| crystal | symmetry | case | method | calculated band-gap energy [eV] | experiment |
|---|---|---|---|---|---|
| Ta₂CS | - | (112̄0) thin film, about 8 Å thick (on the ordered crystal's own axes) | DFT (PBE) | 0.00 | - |
| beta-GaS | P63/mmc | sheet, 3 layers | PBEsol+D3 | 1.84 | GaS (hexagonal layered, P63/mmc): optical gap 3.02 eV (few layers, film, 2 layers, UV-visible absorption spectroscopy) |
| monteponite (CdO) | - | (001)-oriented surface, 7.1 Å film | DFT (PBE) | 0.00 | bulk CdO (Fm-3m): optical gap 2.3 eV |
| Y3In2N5 | R-3m | - | HSE06 hybrid DFT | 2.49 | - |